Computed values

| Compound | Space group | Case | Method | Volume [Å³/atom] | experimental value |
|---|---|---|---|---|---|
| NbTi2ZrN4 | P4mm | - | r2SCAN meta-GGA | 10.5 | - |
| ordered Zr0.5Hf0.5N | R-3m | - | r2SCAN meta-GGA | 11.8 | - |
| ordered Ge0.5Si0.5C | P-6m2 | [1-100] axis strained uniaxially by -1% | PET-OMat-S+D3(BJ) (machine-learned potential) | 14.1 | - |
| cristobalite-type BAsO4 | I-4 | - | AM05 | 11.8 | volume 11.26 Å³/atom (diffraction) |
| B2 CuPd | - | 10 GPa | CHGNet 0.3.0 (machine-learned potential) | 12.9 | CuPd (Pm-3m) at ambient pressure: volume 13.34 Å³/atom (diffraction) |
| tetragonal MoBaO4 | - | - | PET-OMAD-S (machine-learned potential) | 16.5 | volume 16.67 Å³/atom (298 K, diffraction) |
| GeSi3 | P3m1 | -3% biaxial strain in the (0001) plane | PET-OMat-S (machine-learned potential) | 20.1 | - |
| ordered Na0.25Li0.75Br | Pm-3m | - | PET-OMAD-S (machine-learned potential) | 21.6 | - |